First-principles data

orthorhombic K2Mg3GeP4 (C222)
functional: PET-OMat-S (machine-learned potential)
remark: without LO-TO splitting
top zone-centre optical mode: 362 cm-1

hexagonal Ru4RhAl (P-6m2)
functional: GGA-PBEsol
atomic volume: 13.5 Å3/atom

ZrV4W (F-43m)
functional: HSE
lowest optical phonon frequency at Γ (imaginary shown as negative): 155.7 cm-1

trigonal In2Ga2NSb3 (P3m1)
functional: GGA-PBEsol
average DOS within approximately ±0.2 eV of the Fermi level: 0.317 states/eV per atom

1T-PdTe2, [0001] axis strained uniaxially by -2.25%
functional: TM
calculated energy band gap: 0.00 eV
experiment: unstrained PdTe2 (C6, P-3m1): band gap 0 eV (a metal, no gap)

trigonal HfSnO (P3m1)
functional: HSE
remark: doubtful: it includes the strain energy of another functional's geometry
formation energy from the elements: -1.54 eV per atom

Rb3CuI2 (Immm)
functional: r2SCAN+D3(BJ)-ATM
atomic volume: 47.5 Å3/atom

orthorhombic AlNbO4 (Pnc2), [100] axis strained uniaxially by +1.6%
functional: DFT-LDA
strain energy per atom: 2.413 meV per atom
tension-positive uniaxial stress: 4.931 GPa

Mo3Cr (Immm), +2% biaxial strain in the (001) plane, other dimensions held
functional: GGA-PBEsol
average DOS within approximately ±0.2 eV of the Fermi level: 0.715 states/eV per atom
average vF: 5.729 10⁵ m/s
strain energy per atom: 21.42 meV per atom
mean in-plane stress σ∥ (positive = tensile): 11.31 GPa

La2NiSb (Amm2)
functional: HSE
transverse acoustic velocity vT in polycrystalline form: 2.016 km s⁻¹
Debye characteristic temperature from elastic data: 221.4 K

alpha-Ge3N4, [11-20] axis strained uniaxially by +2.4%
functional: r2SCAN+D3(BJ)
calculated minimum vertical band gap: 2.672 eV

cubic Ba2SrNa (F-43m)
functional: LAK
atomic volume: 58.2 Å3/atom

orthorhombic GeO2 (Fddd)
functional: HSE
calculated energy band gap: 4.58 eV
experiment: GeO2 (rutile, P42/mnm): band gap 4.68 eV (10 K, optical absorption)

R-Nb2O5 (C2/m), +2% uniaxial strain along [010]
functional: DFT-LDA
calculated minimum vertical band gap: 2.533 eV
experiment: unstrained Nb2O5 (orthorhombic, Pbam): band gap 3.5 eV

trigonal V3Ge2Sn (P3m1)
functional: optB88-vdW
remark: doubtful
magnetization M: 0.31 Bohr magnetons per atom

zinc-blende CdTe
functional: DD-RSH-CAM
calculated minimum vertical band gap: 1.730 eV
experiment: band gap 1.45 eV (cubic)